DFT results

When Pb2GeSn (space group P3m1) (-1.6% biaxial strain parallel to (0001)) is calculated with DFT-r2SCAN, the density of states within about 0.2 eV of the Fermi energy is 0.149 states/eV per atom and the ⟨σ∥⟩ (tension positive) is -1.331 GPa.

We ran DFT-PBEsol on Sc2HfO5 (space group C2/c) (at the lattice parameters of Lu2HfO5) (remark: without LO-TO splitting) and found that its highest phonon wavenumber at q = 0 (without LO–TO splitting) is 650 cm-1.

We ran PET-OMAD-S (machine-learned potential) on InB3Sb2As2 (space group Cm) (remark: without LO-TO splitting) and found that its highest phonon wavenumber at q = 0 (without LO–TO splitting) is 617 cm-1.

When Ga2AlN2P (space group Cm) is calculated with PET-OMAD-S (machine-learned potential), the incompressibility is 138 GPa.

When AuAgCu2 (space group P4/mmm) is calculated with HISS, the incompressibility is 120 GPa.

We ran DFT-r2SCAN on CuAl2AsSe2 (space group I-4m2) and found that its harmonic mean of the directional hole effective masses is 0.449 m_e.

When chalcopyrite CdSnAs2 is calculated with DFT-r2SCAN, the mean atomic volume is 28.4 Å3/atom.

We ran AM05 on ScCuAl2 (space group P4/mmm) and found that its mean atomic volume is 15.9 Å3/atom.

We ran DFT-HSE06 on SrZnO2 (space group R-3m) (at 3 GPa) and found that its calculated smallest direct gap is 4.571 eV. Experiment gives SrZnO2 (Pnma) a band gap of 3.95 eV (nanostructure, optical absorption edge).

When CaLaPt2As2 (space group P-3m1) is calculated with DFT-r2SCAN, the mean atomic volume is 22.0 Å3/atom.

We ran GW (G0W0 from r2SCAN) on wurtzite BeTe (+1.5% biaxial strain parallel to (11-20)) and found that its calculated band gap is 3.18 eV. In the lab, unstrained BeTe (F-43m) shows a band gap of 2.8 eV (indirect).

We ran DFT-r2SCAN on WTiSi4 (space group P4/nmm) and found that its ab-plane electron-phonon resistivity at 300 K is 25.91 uOhm cm, its phonon resistivity ρph parallel to c at T = 300 K is 76.89 uOhm cm, its electron-phonon coupling constant λ is 0.714 and its electron mean free path at 300 K is 10.60 nm.

When V (space group Im-3m) (-1.5% uniaxial strain parallel to [111]) is calculated with DFT-PBEsol, the mean atomic volume is 12.9 Å3/atom. Measurements on unstrained V (Im-3m) find a volume of 13.86 Å³/atom (diffraction).

We ran r2SCAN+SOC on HfGaAl (space group Pmma) and found that its mean atomic volume is 17.2 Å3/atom.

When BaMgAg2Au (space group Imm2) is calculated with PET-MAD-S 1.6 (machine-learned potential), the G_VRH is 14.70 GPa, the Young's modulus (Voigt–Reuss–Hill average) is 40.03 GPa, the isotropic Poisson ratio (VRH) is 0.361, the longitudinal wave velocity of the polycrystalline aggregate is 2.960 km/s, the polycrystalline transverse sound velocity is 1.380 km/s and the Debye temperature ΘD from the average sound velocity is 158.8 K.

When Cu3Au-type Pt3In (+1.6% biaxial strain parallel to (111)) is calculated with PET-OMAD-S (machine-learned potential), the strain energy per atom is 7.371 meV/atom and the ⟨σ∥⟩ (tension positive) is 4.439 GPa.